Simulation summary

Compound & Symmetry & Case & Functional & Volume [Å³ per atom] & experiment \\
\hline
ZrNiAuAl & P-3m1 & - & DFT (r2SCAN) & 16 & - \\
HfSnSe4 & P-3m1 & 2 + 2 superlattice & rVV10 & 27 & - \\
Li2TeI6 & P-31m & - & HSE06+D3 & 36 & - \\
MgGeN2 & P3m1 & - & rMS-RPBEl & 12 & - \\
BaInGeH & P3m1 & - & hybrid DFT (HSE06) & 24 & - \\
rhombohedral KNbO3 & R3m & +4.5% uniaxial strain along [11-20] & BLYP & 14 & unstrained KNbO3 (P4mm): volume 12.98 Å³/atom (diffraction) \\
Ta5W & P-1 & - & EAM (force field) & 18 & - \\
LaBiAl2O6 & Imm2 & +1.5% uniaxial strain along [100] & hybrid DFT (HSE06) & 11 & - \\
Ti4B2PSe & P-6m2 & - & MACE-MPA-0 (machine-learned potential) & 14 & - \\
NaPSe2 & R3m & - & DFT-PBEsol & 21 & - \\
spinel MgIn2Se4 & - & - & DFT-PBEsol & 26 & - \\
La4BiAsSb2 & P2/m & - & PET-OMAD-S (machine-learned potential) & 33 & - \\